| compound | space group | case | lab value | theory | remark | maximum zone-center phonon frequency (no LO-TO splitting) [cm^-1] |
|---|---|---|---|---|---|---|
| Zn2PtRhTi2 | P-6m2, No. 187 | - | - | hybrid DFT (HSE06) | without LO-TO splitting | 278 |
| Pd2HfSr | P4/mmm, No. 123 | - | - | MACE-MPA-0 (machine-learned potential) | without LO-TO splitting | 141 |
| 3R-copper aluminum oxide | - | +3% biaxial (10-10) strain at constant perpendicular cell length | unstrained CuAlO2 (rhombohedral delafossite, R-3m): highest zone-centre phonon = 767.2 cm⁻¹ (Raman spectroscopy) | DFT-PBEsol | without LO-TO splitting | 681 |
| Ag5Ti | P4/mmm, No. 123 | constrained to the HfAg5 lattice | - | DFT-PBEsol | without LO-TO splitting | 201 |
| Y4Au3Li | P4/mmm | -1.2% biaxial strain in the (001) plane | - | DFT-PBEsol | without LO-TO splitting | 332 |
| HfSnPtSe6 | Cm | - | - | MACE-MPA-0+D3(BJ) (machine-learned potential) | without LO-TO splitting | 209 |
| AgNi5 | P4/mmm, No. 123 | - | - | MACE-MPA-0 (machine-learned potential) | without LO-TO splitting | 254 |
| CuRh2Ta | Pmmm, No. 47 | - | - | MACE-MPA-0 (machine-learned potential) | without LO-TO splitting | 200 |
| Sn2Ge5C | Cmm2, No. 35 | +1.6% biaxial (100) strain at constant perpendicular cell length | - | DFT (r2SCAN) | without LO-TO splitting | 469 |
| GaSb (gallium antimonide) | - | under +4.5% shear between [110] and [001] | GaSb (F-43m): highest zone-centre phonon = 226 cm⁻¹ (by Raman scattering, on a bulk sample) | DFT (r2SCAN) | without LO-TO splitting | 228 |
| BeO (beryllium oxide) | P42/mnm, No. 136 | uniaxial [110] strain of +1% | unstrained BeO (bromellite, P63mc): highest zone-centre phonon = 1097 cm⁻¹ (Raman) | DFT (LDA) | without LO-TO splitting | 987 |
| LaBaTe2 | P4/mmm, No. 123 | - | - | DFT-PBEsol | without LO-TO splitting | 150 |
| Hf2TaCu | P4/mmm | - | - | DFT-PBEsol | without LO-TO splitting | 176 |
| KHI2 | I4/mcm, No. 140 | - | - | DFT-PBEsol | without LO-TO splitting | 896 |
| Sn3Ag2 | P-3m1, No. 164 | - | - | hybrid DFT (HSE06) | without LO-TO splitting | 118 |
| Rb2TeO3 (rubidium tellurite) | P321, No. 150 | - | - | hybrid DFT (HSE06) | without LO-TO splitting | 789 |